With r²SCAN+U, we obtain for Bi₂CuFeO₆ (R3) a volume of 12.1 Å^3/atom.
Calculations on AgSc₂Si₂ (P4/mbm) with r²SCAN+rVV10 yield a volume of 17.6 Å^3/atom.
Calculations on Cu2ZnO4 (I41/amd) with r²SCAN+U yield a volume of 10.9 Å^3/atom.
Calculations on MgN₂Ti (P2/c) with HSE yield a volume of 9.7 Å^3/atom.
With HSEsol, we obtain for BeCu₂SiTe₄ (I-42m) a volume of 24.4 Å^3/atom.
Calculations on Bi₂Ge₂S₅ (P-3m1) with optB86b-vdW yield a volume of 23.3 Å^3/atom.
With r²SCAN+D4, we obtain for ordered Hf₀.₂Ti₀.₈Se₂ (P-3m1) a volume of 23.0 Å^3/atom.
With r²SCAN+rVV10, we obtain for ordered In₀.₇₅Al₀.₂₅As (P-43m) a volume of 26.6 Å^3/atom.
Calculations on Ca2Ni2Cu (Cmce) with r²SCAN+rVV10 yield a volume of 18.0 Å^3/atom.
Calculations on Ni5Rh4 (I4/mmm) with GGA-PBEsol yield a volume of 11.9 Å^3/atom.
Calculations on BaO₃Si (P-1) with r²SCAN yield a volume of 16.2 Å^3/atom.
Calculations on TiNbB4 (Immm) with r²SCAN yield a volume of 8.9 Å^3/atom.
Calculations on BCu₂S₃ (Cmc2₁) with r²SCAN yield a volume of 15.2 Å^3/atom.
Calculations on La2Mn3IrSi4 (P-4m2) with r²SCAN yield a volume of 18.2 Å^3/atom.
With HSE06+D3, we obtain for SnSb2Te4 (R-3m) a volume of 30.4 Å^3/atom. When SnSb2Te4 (R-3m) is measured, the volume is 31.94 Å³/atom (diffraction).
With HSE, we obtain for ordered ZnSn₀.₅Si₀.₅P₂ (I-4) a volume of 20.9 Å^3/atom.
Calculations on LaMgB5O10 (P21/c) with r²SCAN yield a volume of 9.3 Å^3/atom. Measurements on it find a volume of 9.40 Å³/atom (diffraction).
With r²SCAN+rVV10, we obtain for cubic Hf₃N₄ (I-43d) a volume of 10.7 Å^3/atom. In the lab, Hf3N4 (I-43d) shows a volume of 10.75 Å³/atom (diffraction).
Calculations on Ag₆GaMg₃ (P2₁/m) with r²SCAN yield a volume of 17.5 Å^3/atom.
With r²SCAN, we obtain for Ni7PdSi8 (P-1) a volume of 12.3 Å^3/atom.
Calculations on NSnTi₂Zr (Cmcm) with r²SCAN yield a volume of 16.1 Å^3/atom.
Calculations on Na2MgSiO4 (Pc) with r²SCAN yield a volume of 12.5 Å^3/atom. In experiments on it, the volume is 12.65 Å³/atom (diffraction).
Calculations on BNiRh (C2/m) with r²SCAN yield a volume of 9.9 Å^3/atom.
Calculations on LiSn4Te7 (P-3m1) with r²SCAN+rVV10 yield a volume of 30.3 Å^3/atom.